beta1-K2ThF6 by PBEsol => theoretical smallest direct gap 6.646 eV
Mg3Bi2S2Cl8 in #12 by rev-vdW-DF2 => volume 24.7 Å³/atom
Li2CdSiS2Se2 in #42 by BEEF-vdW => volume 22.7 Å³/atom
c-Hf3N4 by DD-r2SCANH+SOC => theoretical band gap 1.85 eV; vs experiment: band gap = 1.8 eV (at an unstated temperature, by x-ray absorption and emission)
V2WN3 in P3, +2% biaxial strain in the (0001) plane, other dimensions held by r2SCAN => density of states within about 0.4 eV of the Fermi level 0.649 states/eV per atom, energy relative to the unstrained cell 17.17 meV/atom, mean in-plane stress, positive in tension 13.76 GPa
Nb2MoAu2 in #139 by PBEsol => bulk modulus 214 GPa
Ca2Ir4ZnSi3 in #115 by PBEsol => bulk modulus 162 GPa
rock-salt UAs by TASK => theoretical band gap 0.00 eV; vs experiment: band gap = 0 eV (a metal, no gap)
Sn2Ge2Si3 in #160, under biaxial strain of +0.8% in the (0001) plane by PBEsol => volume 24.9 Å³/atom
VZr3S7Se in P3m1 by HSE12s => net magnetic moment 0.08 μB/atom
In2Ge2Te7 in #12 by MACE-MPA-0 (machine-learned potential) => volume 38.4 Å³/atom
BaCrF6 in #166, spin-restricted by PBEsol => volume 13.6 Å³/atom; vs experiment: BaCrF6 (R-3m): volume = 13.83 Å³/atom (diffraction)
BaNi3 in #166, under biaxial strain of +3% in the (0001) plane by r2SCAN => density of states within about 0.2 eV of the Fermi level 0.902 states/eV per atom, mean Fermi velocity 2.916 10⁵ m/s, energy relative to the unstrained cell 24.82 meV/atom, mean in-plane stress, positive in tension 6.565 GPa
ScRh4In3 in R-3m by HSE06 => lowest optical phonon at the zone centre (negative if imaginary) 100.5 cm⁻¹
K3MnCl5 in #140, ferromagnetic by r2SCAN => lattice constant a 8.418 Å, lattice constant c 14.34 Å, density 2.285 g/cm³, mean distance to the nearest neighbour 2.721 Å
Al3B2P5 in #119 by TASK => mean electron effective mass 0.34 m_e
WHfSSe2Te in #156 by r2SCAN+rVV10 => volume 23.3 Å³/atom
C6H2Cl2N2O in #19, in the unit cell of C6H2Br2N2O by r2SCAN+D3(BJ) => mean electron effective mass 4.72 m_e
TiV4Mo in #65 by PET-OMat-S (machine-learned potential) => shear modulus (Hill average) 28.14 GPa, Young's modulus (Hill average) 79.80 GPa, Poisson's ratio (Hill average) 0.418, longitudinal speed of sound in a polycrystal 5.461 km/s, transverse speed of sound in a polycrystal 2.049 km/s, elastic Debye temperature 284.9 K
TaPd in #129, +1% [100] uniaxial strain by r2SCAN => volume 16.5 Å³/atom
Cu5GaAl4 in #123 by LAK (remark: doubtful) => density of states within about 0.2 eV of the Fermi level 0.206 states/eV per atom
CuSb in #11 by r2SCAN => shortest distance from Sb to its first shell of neighbours 2.731 Å, longest distance from Sb to its first shell of neighbours 2.904 Å
TaCo6Al5 in Cmmm by r2SCAN => volume 11.9 Å³/atom
C34H44 in P-1, at 1 GPa by r2SCAN+D3(BJ) => theoretical band gap 1.55 eV
GaAl2As3 in #156 by HSE06 => theoretical smallest direct gap 2.036 eV
La4GeAsTe2 in P2/m, -1% biaxial strain in the (010) plane by r2SCAN => volume 32.0 Å³/atom
KCaClBr2 in #63 by PBEsol => formation energy -2.17 eV/atom
Rh8Ge in #139 by PBEsol => formation energy -0.07 eV/atom
NbFeIr2 in #123 by mTASK => net magnetic moment 0.61 μB/atom
K2CuAuI6 in #139 by HSE06 => density 4.473 g/cm³, mean distance to the nearest neighbour 2.895 Å, lattice constant a 8.233 Å, lattice constant c 12.05 Å, mean distance from the K site to its 12 nearest neighbours 4.183 Å
TaCo2 in #139 by PBEsol+SOC => net magnetic moment 0.65 μB/atom
Sc6SnGeS4 in #12, +2% [010] uniaxial strain by LDA => density of states within about 0.4 eV of the Fermi level 0.556 states/eV per atom